DFT results

Calculations on Ti2Pt2GeSi in P-4m2 with PBEsol (remark: doubtful) yield an average high-frequency dielectric constant of 18.55 and an orientationally averaged refractive index in the long-wavelength limit of 4.307.
With PBE, we obtain for K4BeP2 in R-3m, #166 (remark: doubtful) an average high-frequency dielectric constant of 4.354 and an orientationally averaged refractive index in the long-wavelength limit of 2.087.
Experiment gives Si3N4 (amorphous) a refractive index of 2.05 (infrared). Experiment gives Si3N4 (phase not stated) an electronic permittivity of 4. Calculations on γ-Si3N4 in Fd-3m with PBE+D3(BJ) yield an average high-frequency dielectric constant of 5.242, an orientationally averaged refractive index in the long-wavelength limit of 2.289 and a signed birefringence (n_ε − n_ω) of 0.000.
Calculations on O1-NiO2 in P-3m1 (-0.75% biaxial strain in the (0001) plane) with PBE+D3(BJ) (remark: doubtful) yield an average high-frequency dielectric constant of 12.64.
Calculations on CdSnPbCl6 in P312 with PBEsol (remark: doubtful) yield an average high-frequency dielectric constant of 4.676 and an orientationally averaged refractive index in the long-wavelength limit of 2.162.
Calculations on Cs2O in R-3m, #166 (-3% biaxial strain in the (0001) plane) with PBE (remark: doubtful) yield an average high-frequency dielectric constant of 4.728.
As measured, unstrained ZnSe (zinc blende, F-43m) has an electronic permittivity of 5.75. Calculations on ZnSe in F-43m (on the lattice of ZnS) with PBEsol yield an average high-frequency dielectric constant of 7.168.
When InP (zincblende, F-43m) at ambient pressure is measured, the electronic permittivity is 9.61 (from oscillator fit, infrared reflectance). With PBE, we obtain for InP in P63mc, #186 (at 10 GPa) (remark: doubtful) an average high-frequency dielectric constant of 9.730.
When AlN (P63mc) is measured, the electronic permittivity is 4.6 and the refractive index is 2.1. With LDA, we obtain for wurtzite AlN in P63mc an average high-frequency dielectric constant of 4.548, an orientationally averaged refractive index in the long-wavelength limit of 2.132 and a signed birefringence (n_ε − n_ω) of 0.051.
With PBE, we obtain for AgInPCl in P3m1 (remark: doubtful) an average high-frequency dielectric constant of 7.612.
With PBEsol, we obtain for Cd4GeSiO8 in P3m1 (remark: doubtful) an average high-frequency dielectric constant of 4.125 and an orientationally averaged refractive index in the long-wavelength limit of 2.031.
With PBEsol, we obtain for ordered Sc0.5Al0.5YN2 in P-42m, #111 (remark: doubtful) an average high-frequency dielectric constant of 6.720.
Calculations on ordered SnS1.5Se0.5 in P3m1, #156 with r2SCAN+D3(BJ) yield an average high-frequency dielectric constant of 7.991.
Calculations on CdZn2SSe2 in P3m1, #156 (at 1 GPa) with PBEsol (remark: doubtful) yield an average high-frequency dielectric constant of 7.094.
In the lab, CdS0.75Se0.25 (alloy, P63mc) shows a refractive index of 2.32 (film, transmission). With PBEsol, we obtain for ordered CdS0.75Se0.25 in P3m1, #156 (remark: doubtful) an average high-frequency dielectric constant of 7.078 and an orientationally averaged refractive index in the long-wavelength limit of 2.660.
Calculations on Ga2Al2P3As in Pm (+2.4% biaxial strain in the (100) plane) with PBEsol (remark: doubtful) yield an average high-frequency dielectric constant of 10.39 and an orientationally averaged refractive index in the long-wavelength limit of 3.223.